Calculations on Ti2Ag (I4/mmm, No. 139) with revPBE yield a V/N of 17.8 Å³/atom.
Calculations on Fe7C3 (Pnma) with r2SCAN yield a V/N of 9.1 Å³/atom. In the lab, it shows a volume of 9.31 Å³/atom (diffraction).
With vdW-DF2, we obtain for praseodymium dihydride (Fm-3m, No. 225) a V/N of 15.1 Å³/atom. As measured, PrH2 (Fm-3m) has a volume of 13.80 Å³/atom (diffraction).
Calculations on La3CuGeSe7 (P6_3, No. 173) with optB86b-vdW yield a V/N of 25.4 Å³/atom. In the lab, it shows a volume of 25.46 Å³/atom (diffraction).
With PBE0, we obtain for stibnite Sb2S3 (Pnma) a V/N of 26.2 Å³/atom. In the lab, it shows a volume of 24.25 Å³/atom (diffraction).
With r2SCAN, we obtain for Cs2AgInCl6 double perovskite (Fm-3m) a V/N of 29.0 Å³/atom. When it is measured, the volume is 28.68 Å³/atom (213 K, diffraction).
Calculations on thallium selenate (Pnma, No. 62) with r2SCANh yield a V/N of 19.0 Å³/atom. Experimentally, it has a volume of 18.91 Å³/atom (diffraction).
Calculations on molybdenum pentafluoride (C2/m, No. 12) with rev-vdW-DF2 yield a V/N of 14.7 Å³/atom. Measurements on MoF5 (C2/m) find a volume of 14.65 Å³/atom (diffraction).
With rVV10, we obtain for Mn2Al3Si3O11(OH)3 (P2_1/m, No. 11) a V/N of 9.4 Å³/atom. In the lab, it shows a volume of 9.33 Å³/atom (diffraction).
With PBE+D3, we obtain for SmPd2Al3 (P6/mmm, No. 191) a V/N of 17.5 Å³/atom. In experiments on SmPd2Al3 (P6/mmm), the volume is 17.76 Å³/atom (diffraction).
Calculations on pyrite-type RhSe2 (Pa-3) with revPBE+D3 yield a V/N of 17.8 Å³/atom. Experimentally, it has a volume of 17.84 Å³/atom (diffraction).
With PET-OMATPES (a learned potential that was trained on r2SCAN), at its own relaxed structure and not DFT's, we obtain for hexagonal Laves phase HfAl2 a V/N of 17.0 Å³/atom.
Calculations on perite (PbBiO2Cl) with vdW-DF-cx yield a V/N of 19.3 Å³/atom. Measurements on it find a volume of 19.49 Å³/atom (diffraction).
With revPBE, we obtain for rocksalt cerium nitride a V/N of 16.4 Å³/atom. Experimentally, it has a volume of 15.73 Å³/atom (diffraction).
Calculations on In(OH)3 (R-3) with vdW-DF2 yield a V/N of 9.9 Å³/atom.
Calculations on Heusler Co2FeGe (Fm-3m) with PBEsol yield a V/N of 11.3 Å³/atom.
With HSE06+D3, we obtain for iridarsenite (iridium diarsenide) a V/N of 16.8 Å³/atom. Experimentally, IrAs2 (P21/c) has a volume of 17.34 Å³/atom (diffraction).
Calculations on orthorhombic zinc monoarsenide with PBE0 yield a V/N of 19.6 Å³/atom. Measurements on it find a volume of 19.49 Å³/atom (300 K, diffraction).
Calculations on rock-salt TiN (Fm-3m) with vdW-DF-cx yield a V/N of 9.3 Å³/atom. In the lab, TiN (Fm-3m) shows a volume of 9.49 Å³/atom (diffraction).
With AFQMC, we obtain for calcium metagermanate perovskite (Pnma, No. 62) (structure from r2SCAN relaxation) (remark: in a supercell of 20 atoms, carried to the infinite crystal by the RPA) a V/N of 10.4 Å³/atom. When CaGeO3 (Pnma) is measured, the volume is 10.32 Å³/atom (diffraction).
Calculations on NaAsS2 (P2_1/c, No. 14) with r2SCAN+rVV10 yield a V/N of 22.7 Å³/atom. As measured, NaAsS2 (P21/c) has a volume of 23.13 Å³/atom (diffraction).
Calculations on dicalcium magnesium disilicate (P-42_1m, No. 113) with RPBE yield a V/N of 13.7 Å³/atom. Measurements on it find a volume of 12.81 Å³/atom (diffraction).
With HSE06, we obtain for skutterudite CeOs4P12 a V/N of 15.3 Å³/atom.
Calculations on inverse spinel iron orthotitanate (Imma, No. 74) with HSEsol yield a V/N of 10.8 Å³/atom. Experimentally, Fe2TiO4 (Fd-3m) has a volume of 11.14 Å³/atom (diffraction).